BaAg5 (P6/mmm): calculated and measured properties

Lattice constant c
- calculated, r²SCAN: 4.567 Å
- calculated, PBEsol: 4.58 Å
- expt.: 4.612 Å (diffraction)
- expt.: 4.64 Å (D2d)
- expt.: 4.645 Å (diffraction)

Volume
- calculated, r²SCAN: 22.71 Å³/atom
- calculated, CHGNet 0.3.0 (machine-learned potential): 23.65 Å³/atom
- calculated, PET-OMat-S (machine-learned potential): 23.51 Å³/atom
- calculated, PBEsol: 21.67 Å³/atom
- calculated, HSE06: 23.53 Å³/atom
- calculated, MACE-MPA-0 (machine-learned potential): 24.7 Å³/atom
- calculated, PBE: 23.4 Å³/atom
- calculated, r²SCAN+SOC: 22.7 Å³/atom
- calculated, OFR2: 21.85 Å³/atom
- calculated, HSEsol+SOC: 22.14 Å³/atom
- calculated, r²SCAN+rVV10: 22.14 Å³/atom
- calculated, LDA: 20.81 Å³/atom
- expt.: 22.42 Å³/atom (diffraction)
- expt.: 21.94 Å³/atom (diffraction)

Lattice constant a
- calculated, PBEsol: 5.731 Å
- calculated, r²SCAN: 5.87 Å
- expt.: 5.72 Å (diffraction)
- expt.: 5.803 Å (diffraction)
- expt.: 5.71 Å (D2d)